r2SCAN+rVV10, corrected for spin-orbit coupling run on tetragonal Pb₃O₄ finished: formation energy = -1.09 eV/atom; vs measured: formation enthalpy = -734.7 kJ/mol, or -1.088 eV/atom (tetragonal, 298 K)
PBE+D3 run on 1T-TiS₂ finished: formation energy = -1.34 eV/atom; vs measured: formation enthalpy = -407 kJ/mol (powder, thermochemical tables of Kubaschewski et al.)